Computed values

PW91 run on cubic Ge [Ia-3], (110) surface plane, 4.9 Å film, hydrogen-capped finished: ionization energy = 4.9 eV
r2SCAN run on GeSb2Se4, sheet, under +2.4% of biaxial strain in its plane (remark: doubtful) finished: ionization energy = 6.0 eV
PBE run on orthorhombic ordered In0.2Ga0.8As [Imm2], (100) surface plane, 4.1 Å film finished: ionization energy = 5.2 eV
PBE run on orthorhombic ordered PbS0.2Se0.8 [Immm], (010) surface plane, 12.4 Å film finished: ionization energy = 4.5 eV
PBEsol run on KI, (001) film, about 11 Å thick finished: ionization energy = 5.7 eV
revPBE run on trigonal ordered Ga0.5Al0.5N [P3m1], (11-20) surface plane, 9.4 Å film finished: ionization energy = 5.6 eV
WC run on wurtzite AlAs [P6_3mc], (10-10) surface plane, 13.9 Å film finished: ionization energy = 5.4 eV; vs lab value: AlAs (F-43m): ionisation energy 6 eV
PBEsol run on orthorhombic AlIn2N3 [Cmc2_1], (100) surface plane, 10.2 Å film finished: ionization energy = 5.3 eV
HSE06 run on α-AlRbF4 [P4/mbm], (100) surface plane, 10.4 Å film finished: ionization energy = 9.1 eV
r2SCAN run on orthorhombic Li2HOI [Pnma], (001) surface plane, 9.7 Å film finished: ionization energy = 6.0 eV
r2SCAN+D3(BJ) run on Al3PAs2 [P3m1], (11-20) surface, 8.0 Å film finished: ionization energy = 5.8 eV
PBE0@PBE run on orthorhombic ordered Hf0.5Zr0.5O2 [Pmmn], (010) surface plane, 7.1 Å film finished: ionization energy = 7.4 eV
RPBE run on ordered Sn0.5Ge0.5Te0.5Se0.5, sheet (remark: doubtful) finished: ionization energy = 4.0 eV
HSE06@PBE run on trigonal ordered ZnS0.5Se0.5 [P3m1], (11-20) surface plane, 7.9 Å film finished: ionization energy = 6.7 eV
HSE06@PBE run on tetragonal PbCsBr3 [I4/mcm], (100) surface plane, 8.3 Å film finished: ionization energy = 6.6 eV; vs lab value: PbCsBr3 (orthorhombic perovskite, Pnma): ionisation energy 6.53 eV (film, UPS with fitted band onset)
PW91 run on rhombohedral Hg2PBr [R3m], (11-20) surface plane, 6.5 Å film finished: ionization energy = 5.8 eV
LDA run on orthorhombic NbTaO5 [Pmn2_1], (100) surface plane, 9.5 Å film finished: ionization energy = 6.4 eV
PBE+D3(BJ) run on In3GaSe4, sheet (remark: doubtful) finished: ionization energy = 6.0 eV
PBEsol run on Ga2NAs [R3m], (11-20) surface, 3.6 Å film finished: ionization energy = 4.6 eV
PBE run on tetragonal Ca2As [I4/mmm], (100) surface plane, 4.6 Å film finished: ionization energy = 2.5 eV
PBEsol run on tetragonal scheelite VBiO4, (001) surface plane, 8.7 Å film finished: ionization energy = 7.1 eV
PBEsol run on rhombohedral ordered Cd0.5Hg0.5Se0.5Te0.5 [R3m], (11-20) surface plane, 8.9 Å film finished: ionization energy = 5.3 eV
PBE+D3(BJ) run on SnBiSbS4, sheet (remark: doubtful) finished: ionization energy = 6.0 eV
LDA+SOC run on monoclinic ordered GeSe0.5Te0.5 [P2_1/m], sheet, 1 layer finished: ionization energy = 4.5 eV